According to r²SCAN, NaZnAs [P-6m2] has a density of 4.01 g/cm³ and a cohesive energy of 2.31 eV/atom.

According to GGA-PBEsol, tetragonal MgFeSn$_{4}$ [I422, #97] has a volume of 21.0 Å³/atom.

At the HSE level, MnVO3 [P1] shows a formation energy of -2.31 eV/atom.

According to r²SCAN, KAgF3 [R-3c] has a magnetic moment of 0.00 μB/atom.

At the r²SCAN level, monoclinic LaBiSb$_{4}$ [P2$_{1}$/m, #11] shows a volume of 32.7 Å³/atom.

According to r2SCAN+U, rhombohedral AgMnCl$_{3}$ [R-3, #148] has a volume of 22.9 Å³/atom.

At the GGA-PBE level, monoclinic Ta$_{2}$Ni$_{5}$ [C2/m, #12] shows a density of 12.20 g/cm³, an energy above competing phases of 17 meV/atom, a cohesive energy of 6.06 eV/atom and a states at Fermi level of 0.48 per eV per atom.

At the HSE level, orthorhombic KCuZrSe$_{3}$ [Cmcm, #63] shows a theoretical least direct gap of 1.03 eV and a density of 4.84 g/cm³. In experiments on KCuZrSe3 (Cmcm), the band gap is 0.9 eV (powder, diffuse reflectance).